Computed values

r2SCAN predicts that N3 Ta5 (P31m, trigonal) has a V/N of 12.7 A^3/atom.
r2SCAN+U gives bismuth cobaltite (Cc, monoclinic) a V/N of 12.2 A^3/atom.
r2SCAN+U gives Fe6 Ga1 Ge1 In3 Mn1 O18 (Pnn2, orthorhombic) a V/N of 11.2 A^3/atom.
r2SCAN+U predicts that rutile-type iron dioxide has a V/N of 10.1 A^3/atom. In the lab, FeO2 (P1) shows a volume of 14.21 Å³/atom (diffraction).
r2SCAN+rVV10 predicts that Bi5 Ga2 Ge3 (P2_1/m, monoclinic) has a V/N of 29.7 A^3/atom.
r2SCAN+rVV10 predicts that F7 Nb1 Sc1 (C2/m, monoclinic) has a V/N of 13.3 A^3/atom.
r2SCANh gives Ag1 Be1 Li1 S4 Si1 (I-4, tetragonal) a V/N of 18.4 A^3/atom.
r2SCAN+rVV10 predicts that Ni2O(SO4)2·9H2O (P1, triclinic) has a V/N of 8.4 A^3/atom.